DFT results

| crystal | space group | case | theory | remark | cell volume per atom [Å3/atom] | observed |
|---|---|---|---|---|---|---|
| TiMoSi4 | F222 | - | hybrid DFT (HSE06) | - | 13.5 | - |
| Ag3Au2 | #166 | - | hybrid DFT (HSE06) | - | 17.6 | - |
| MnCoPtAl | F-43m | - | DFT (PBEsol) | - | 12.9 | - |
| Ta2TiHfGe2 | #99 | - | DFT (r2SCAN) | - | 17.7 | - |
| AlZnMg | #74 | - | HISS | - | 17.7 | - |
| ZnCd4S3Se2 | #160 | - | PET-OMAD-S (machine-learned potential) | - | 24.9 | - |
| Rb3ClBr2 | #71 | - | MACE-MPA-0 (machine-learned potential) | - | 40.8 | - |
| InAg2BS4 | #82 | +2% (001) biaxial strain | WC | - | 19.8 | - |
| niobium diarsenide | #12 | +0.5% (001) biaxial strain | optPBE-vdW | - | 18.9 | unstrained NbAs2 (C2/m): volume 18.01 Å³/atom (295 K, diffraction) |
| Cu2Ag3Zr3 | #189 | - | EAM (force field) | doubtful: it relaxed to a cell whose proportions differ from the given one's by over 8% | 17.9 | - |
| ZnNbTi2 | #225 | - | DFT (r2SCAN) | - | 16.2 | - |
| PbSnGe10 | #8 | - | hybrid DFT (HSE06) | - | 25.3 | - |
| Cu3AuPd2 | #123 | - | hybrid DFT (HSE06) | - | 13.9 | - |
| InNaCs2I4 | #10 | +2% (001) biaxial strain | DFT (r2SCAN) | - | 48.7 | - |
| Co2YP2 | #139 | - | r2SCAN+rVV10 | - | 13.6 | - |
| Al3GaP3As | #25 | - | PET-OMAD-S (machine-learned potential) | - | 21.0 | - |